Compound & Space group & Case & measured & Functional & Remark & Result \\
\hline
InNiSc$_2$ & P4/mmm, no. 123 & neutral vacancy on the In sublattice, 32-atom host supercell & - & PBEsol & - & density of states within about 0.4 eV of the Fermi energy 0.750 states/eV per atom \\
Ti$_4$C$_3$O (11$\bar{2}$0) & R$\bar{3}$m, no. 166 & 7.6 Å slab & - & LDA & - & density of states within about 0.2 eV of the Fermi energy 0.379 states/eV per atom \\
S$_4$O$_{15}$I$_2$ & P1, no. 1 & I-site Se (site 1 of 2), 16.7% Se-doped & - & HSE06+D3(BJ) & doubtful: differences from other cells or methods may come from unequal k-meshes, smearings or other settings & maximum atom-resolved spin moment 0.273 μB \\
α-zirconium nitride chloride & - & two-dimensional structure, 1L & bulk ZrNCl (R-3m): band gap = 3.0 eV & LDA & - & calculated E$_{gap}$ 1.81 eV \\
CaFAt & P4/nmm & sheet, 1 layer & - & LDA & doubtful: it includes the strain energy of another functional's geometry & formation energy from the elements -2.90 eV atom⁻¹ \\
ordered Zn$_{0.5}$Cd$_{0.5}$O$_2$ & P2$_1$/c, no. 14 & - & - & MACE-MPA-0 (machine-learned potential) & - & volume per atom 11.5 A^3/atom \\
AlW$_2$NbN$_4$ (11$\bar{2}$0) & P3m1, no. 156 & 6.0 Å slab & - & PBEsol & - & conduction band minimum below the vacuum level 3.74 eV \\
TaCoCuAl & F-43m & (110) surface, 10.5 Å film & - & OFR2 & - & electron work function 4.66 eV \\
Sc$_4$SbTe$_3$ & I4/mmm, no. 139 & - & - & PBEsol & - & lowest ω$_{opt}$(Γ) (< 0 if imaginary) 15.86 cm^-1 \\
SrLa2Sn2 & P4/mbm & Pb substituting for Sn, 1 in 12 & - & HSE06 & - & ΔE$_{sub}$ 0.20 eV \\
Nb2V2C3 & C2/m & - & - & PBEsol & - & volume per atom 11.2 A^3/atom \\
Al$_4$CuAg$_2$ & Imm2, no. 44 & - & - & HISS & - & density of states within about 0.4 eV of the Fermi energy 0.272 states/eV per atom \\
Zn4S2SeTe & P3m1 & neutral Se-on-S antisite (site 2 of 4), 48-atom cell, from the pure elements & - & r2SCAN+SOC & doubtful: it includes the strain energy of another functional's geometry & defect formation enthalpy ΔH$_f$ 0.21 eV \\
ordered Cd$_{0.25}$Zn$_{0.75}$O (100) & I$\bar{4}$2m, no. 121 & 11.7 Å slab & - & HSEsol & - & ionization potential (IP) 7.28 eV \\
CuPd$_2$ & I4/mmm, no. 139 & - & - & r2SCAN+SOC & doubtful: it includes the strain energy of another functional's geometry & formation energy from the elements -0.08 eV atom⁻¹ \\
B2 IrSc & - & neutral Sc-on-Ir antisite defect, Ir-rich case, periodic cell with 32 atoms & - & HSE06 & doubtful: it includes the strain energy of another functional's geometry & defect formation enthalpy ΔH$_f$ 5.20 eV \\
Ti$_3$C$_2$O & C2/m, no. 12 & - & - & r2SCAN & - & unit-cell parameter a 5.275 Å; cell length b 9.124 Å; length of lattice vector c 5.299 Å \\
AlGaSe$_3$ & - & two-dimensional structure & - & BEEF-vdW & - & conduction band minimum below the vacuum level 4.54 eV \\
Fe$_5$V$_4$Nb (110) & P4/mmm, no. 123 & 4.0 Å slab & - & r2SCAN & doubtful & electron work function 4.34 eV \\
PbTa$_2$K$_3$O$_9$ & P$\bar{3}$m1, no. 164 & K-site Rb (site 1 of 2), substituted fraction x = 1/6 & - & r2SCAN & - & density of states within about 0.4 eV of the Fermi energy 0.465 states/eV per atom \\
MnMgF$_4$ (001) & C2/c, no. 15 & 5.5 Å slab & - & vdW-DF2 & - & maximum atom-resolved spin moment 4.561 μB \\
CrCsTe$_2$ (11$\bar{2}$0) & R$\bar{3}$m, no. 166 & 8.3 Å slab & - & PBEsol & - & surface energy per unit area 0.37 J m-2 \\
Pt$_3$Co$_2$ (110) & I4/mmm, no. 139 & 5.7 Å slab & - & r2SCAN & - & calculated E$_{gap}$ 0.00 eV \\
Sr3Sn2O7 & Cmcm & Ca substituting for Sr (8-fold site), 1 in 6 & - & HSE06 & - & calculated width of the largest electronic gap close to E$_F$ 4.086 eV; calculated highest occupied to lowest unoccupied eigenvalue gap 4.086 eV \\
AlGa$_2$Ni$_2$ & - & (11$\bar{2}$0) surface slab, slab thickness of about 8 Å, indexed in the ordered cell, Al atoms nearest the surface replaced with Sn & - & HSE06 & - & electron work function 4.71 eV \\
MnAg$_2$GeS$_4$ & I$\bar{4}$, no. 82 & neutral vacancy on the Mn sublattice, 32-atom host supercell & - & r2SCAN & - & mean outward NN displacement Δr around the defect -0.104 Å; largest displacement of a host atom 0.180 Å \\
ZnCaSrPAs & Cmc2$_1$, no. 36 & Zn-site In, substituted fraction x = 1/6 & - & r2SCAN & - & calculated width of the largest electronic gap close to E$_F$ 1.019 eV; calculated highest occupied to lowest unoccupied eigenvalue gap 0.000 eV \\
Heusler InAu$_2$Th & - & - & volume = 22.09 Å³/atom (diffraction) & PET-OMat-S (machine-learned potential) & - & volume per atom 23.1 A^3/atom \\
VMo4Ge3 & C2/c & neutral Mo-on-V antisite, 32-atom cell & - & r2SCAN & - & mean outward NN displacement Δr around the defect 0.041 Å; largest displacement of a host atom 0.051 Å \\
Cs2HfBr2Cl3I & Fmm2 & - & - & HSE06 & doubtful & conduction-band effective mass 1.58 m_0 \\
FePt3Cu2 & Cmmm & (010) surface, 11.7 Å film & - & r2SCAN & - & electron work function 5.05 eV \\
Ga$_2$ZnY & P4/mmm, no. 123 & Y-site La, substituted fraction x = 1/8 & - & PBEsol & - & density of states within about 0.4 eV of the Fermi energy 0.369 states/eV per atom \\